| crystal | space group | case | experiment | method | remark | result |
|---|---|---|---|---|---|---|
| CrWN2 | P4/mmm | - | - | DFT (PBEsol) | - | density 11.70 g/cm³; mean distance to the nearest neighbour 2.086 Å; lattice constant a 2.996 Å; lattice constant c 4.173 Å; mean distance from the W site to its 6 nearest neighbours 2.108 Å |
| InGa2As3 | P3m1 | biaxially strained by +0.8% in the (10-10) plane | - | GFN1-xTB (tight binding) | - | volume 24.8 Å³ per atom |
| AuHg | P63/mmc | - | - | PBE+D3(BJ) | - | density of states within about 0.2 eV of the Fermi level 0.240 states/eV per atom; mean Fermi velocity 11.57 10⁵ m/s |
| PX-phase PbTiO3 | - | ε_[001] = +2%, uniaxial | - | DFT-LDA | - | hole mass (harmonic mean over directions) 1.272 m_e |
| ZnSnO2 | P4mm | - | - | DFT-LDA | doubtful: the cell is unstable against strain in DFT | elastic constant C11 104.0 GPa; elastic constant C12 95.23 GPa; elastic constant C13 9.27 GPa; elastic constant C33 20.37 GPa; elastic constant C44 -7.71 GPa |
| NaSr3BiO6 | R-3c | ε_[1-100] = -1.2%, uniaxial | - | PBE0@PBE | - | calculated smallest direct gap 4.188 eV |
| ordered WS1.5Se0.5 | P3m1 | biaxially strained by +2.4% in the (0001) plane | - | MACE-MPA-0+D3(BJ) (machine-learned potential) | - | energy relative to the unstrained cell 17.31 meV/atom; mean in-plane stress, positive in tension 5.916 GPa |
| In2VCS | P-6m2 | - | - | PET-OMat-S (machine-learned potential) | - | bulk modulus 75 GPa |
| B6AsSb5 | P3m1 | - | - | DFT (PBE) | - | calculated band gap 0.80 eV |
| C15 ZrZn2 | Fd-3m | - | volume = 16.86 Å³/atom (diffraction) | rev-vdW-DF2 | - | volume 16.5 Å³ per atom |
| Ge2ScSb3Se8 | C222 | - | - | DFT (PBE) | doubtful: it includes the strain energy of another functional's geometry | formation energy -0.36 eV per atom |
| ordered Mg0.2Zn0.8O | R3m | - | - | SevenNet-0 (machine-learned potential) | - | shear modulus (Hill average) 38.55 GPa; Young's modulus (Hill average) 105.0 GPa; elastic constant C11 197.0 GPa; elastic constant C12 99.05 GPa; elastic constant C13 82.99 GPa; elastic constant C33 210.3 GPa |
| PtNiSi2 | Cc | - | - | DFT (PBE) | - | density 9.284 g/cm³; mean distance to the nearest neighbour 2.355 Å; lattice constant a 6.978 Å; lattice constant b 10.82 Å; lattice constant c 6.795 Å; β of the conventional cell 120.2 ° |
| GaAl6PAs6 | Imm2 | - | - | LAK | - | hole mass (harmonic mean over directions) 0.293 m_e |
| PtCuSn2 | P-3m1 | biaxially strained by +1.6% in the (0001) plane | - | DFT (PBEsol) | - | lattice constant a 4.195 Å; lattice constant c 5.147 Å; density 10.50 g/cm³; mean distance to the nearest neighbour 2.657 Å; shortest distance from Cu to its first shell of neighbours 2.574 Å; longest distance from Cu to its first shell of neighbours 2.744 Å |
| SI2 | P4_2/mnm | - | - | DFT-LDA | - | electron effective mass 0.34 electron masses |